Computed values

* ScZrBi (P4/nmm): MACE-MPA-0 (machine-learned potential) average volume per atom 24 Å³ per atom
* Co4Ni2Al9 (R3): r²SCAN average volume per atom 13 Å³ per atom
* AgPd7Al (Imm2): EAM (force field) average volume per atom 15 Å³ per atom
* TiTaMoAl (P4mm): PET-MAD-S 1.6 (machine-learned potential) average volume per atom 16 Å³ per atom
* V5CrPd2 (P-4m2): rev-vdW-DF2 (remark: doubtful) average volume per atom 13 Å³ per atom
* ScPt2Zn2Ga2 (R-3m): GGA-PBEsol average volume per atom 16 Å³ per atom
* In2Al3As4Bi (I-4m2): PET-OMat-S (machine-learned potential) average volume per atom 28 Å³ per atom
* Ta3Mn3Co3AlGa2 (Imm2): r²SCAN average volume per atom 13 Å³ per atom
* A15 V3Pd: rev-vdW-DF2 average volume per atom 14 Å³ per atom; vs measured: volume = 13.96 Å³/atom (diffraction)
* Hf3ZrNi4Ga2Bi2 (C2): GGA-PBEsol average volume per atom 18 Å³ per atom
* Zr3TaN (Pm-3m): r²SCAN average volume per atom 18 Å³ per atom
* Ga2Sn4BiAs (I-4): SevenNet-l3i5 (machine-learned potential) average volume per atom 32 Å³ per atom
* In6Te4Se3S (P1): PET-OMat-S (machine-learned potential) average volume per atom 29 Å³ per atom
* TaMoRuCo2Rh3 (Pm): SOGGA average volume per atom 13 Å³ per atom
* Mg2Hf3TiO10 (Cm): SevenNet-0 (machine-learned potential) average volume per atom 13 Å³ per atom
* FeSi2 (P4/mmm): MACE-MPA-0 (machine-learned potential) average volume per atom 13 Å³ per atom; vs measured: volume = 12.88 Å³/atom (diffraction)